Calculations on ordered Cd₀.₈Hg₀.₂S (space group No. 160) with MACE-MPA-0 (machine-learned potential) yield a shear modulus (Hill average) of 14.42 GPa, a Young's modulus (Hill average) of 39.51 GPa, an elastic constant C11 of 77.11 GPa, an elastic constant C12 of 40.70 GPa, an elastic constant C13 of 34.88 GPa and an elastic constant C33 of 81.22 GPa.
Calculations on a neutral Al-on-B antisite (site 3 of 4) in B₄AlNSb₄ (space group No. 8) (30-atom cell, from the pure elements) with revTPSS (remark: doubtful: it includes the strain energy of another functional's geometry) yield a defect formation energy of 1.1 eV.
With HSE06@PBE, we obtain for a 2D sheet of 1T-HfSe₂ (4 layers) a theoretical smallest direct gap of 2.326 eV. Measurements on bulk HfSe2 (1T, P-3m1) find a smallest direct gap of 2.02 eV (reflectivity).
With WC, we obtain for Cu₃Sn (space group No. 194) a density of states within about 0.2 eV of the Fermi level of 0.262 states/eV per atom.
With PBEsol, we obtain for ScInO₃ (space group No. 155) a mean electron mass of 0.35 electron masses.
Calculations on the FeB-type TiSi(0 0 1) surface (5.0 Å film) with PBE yield a mean distance to the nearest neighbour of 2.472 Å, a distance between the film's outermost nuclei of 4.347 Å and a shortest distance between two atoms of 2.385 Å.
With PBE+D3(BJ), we obtain for In6TeSe2S3 (space group Cm) a bulk modulus of 27 GPa.
Calculations on the FeNiB(0 1 0) surface (space group No. 46) (7.5 Å film) with PBEsol yield a mean distance to the nearest neighbour of 2.029 Å, a distance between the film's outermost nuclei of 6.519 Å and a shortest distance between two atoms of 1.916 Å.